First-principles data

Na₃Li₃Cl₄I₂ (P2/m), biaxially strained by +3% in the (100) plane / DFT-PBEsol / computed minimum direct band gap 2.737 eV
ScGaO₃ (P6₃/mmc), biaxially strained by -1.2% in the (112̄0) plane / DFT-HSE06 / computed minimum direct band gap 4.959 eV
MgSn₅O₆ (Pm), at 5 GPa / DFT-PBE / computed minimum direct band gap 0.903 eV
Cd2ZnS2Se (P3m1), +1.5% biaxial strain in the (0001) plane / HSE06@PBE / computed minimum direct band gap 1.636 eV
KAg₂AsO₄ (I4̄2m), +3% [110] uniaxial strain / HSE06@PBE / computed minimum direct band gap 2.674 eV
cubic magnesium germanide, at 1 GPa / HSE06@PBE / computed minimum direct band gap 1.843 eV [measured: Mg2Ge (antifluorite, Fm-3m) at ambient pressure: smallest direct gap = 1.64 eV (E0 transition at k = 0, tentative assignment, electroreflectance)]
MgZnO₂ (P4mm), -0.75% [001] uniaxial strain / vdW-DF-cx / computed minimum direct band gap 3.045 eV [measured: MgZnO2 (alloy, P63mc): band gap = 4.5 eV (film)]
Al₃B₂P₂As₃ (R3m) / DFT-PBE / computed minimum direct band gap 0.625 eV
B₆N₅As (Cm) / HSE06@PBE / computed minimum direct band gap 2.192 eV
Ge₅SiN₈ (F4̄3m), biaxially strained by -2% in the (001) plane / HSE06@PBE / computed minimum direct band gap 3.027 eV
Al₂TaNbO₈ (Cm) / DFT-PBEsol / computed minimum direct band gap 3.920 eV
HfTi₂GeO₈ (Pm) / DFT-HSE06 / computed minimum direct band gap 5.244 eV
HfZnO₃ (R32), +2.25% [0001] uniaxial strain, lateral dimensions fixed / TPSS / computed minimum direct band gap 3.625 eV
zinc blende ZnS (F4̄3m), biaxially strained by -2.4% in the (001) plane / DFT-r2SCAN / computed minimum direct band gap 2.534 eV [measured: unstrained ZnS (zincblende, F-43m): band gap = 3.68 eV (300 K)]
rock salt magnesium selenide (Fm3̄m) / DFT-PBE / computed minimum direct band gap 2.421 eV [measured: MgSe (zinc blende, F-43m): band gap = 4.05 eV (300 K)]
W₂SeTe₃ (P3̄m1) / rev-vdW-DF2 / computed minimum direct band gap 0.681 eV
Sc₂InN₃ (Immm), biaxially strained by +2.4% in the (001) plane / DFT-HSE06 / computed minimum direct band gap 3.019 eV
aluminum arsenide / DFT-PBE / computed minimum direct band gap 1.772 eV [measured: smallest direct gap = 2.9 eV (300 K)]
zinc blende aluminium phosphide (F4̄3m), same cell size and shape as GaP / GW (G₀W₀@PBE) / computed minimum direct band gap 4.345 eV [measured: unstrained AlP (zincblende, F-43m): smallest direct gap = 3.62 eV (300 K, excitonic gap, photoluminescence)]
zirconium orthosilicate (P4/nbm) / DFT-PBEsol / computed minimum direct band gap 3.517 eV
CdMg₃O₄ (Cm), +3.6% shear deformation between [010] and [001] / revPBE / computed minimum direct band gap 1.888 eV
AlGaO₃ (R3c), biaxially strained by +2% in the (112̄0) plane / PBE+D3(BJ) / computed minimum direct band gap 3.746 eV [measured: AlGaO3 (alloy, R-3c): band gap = 6.45 eV (film, XPS energy-loss onset)]
MgCdZnS₃ (P3m1) / GW (G₀W₀@PBE) / computed minimum direct band gap 2.830 eV
Hf₂SnSiO₈ (I4̄m2) / TPSS / computed minimum direct band gap 3.682 eV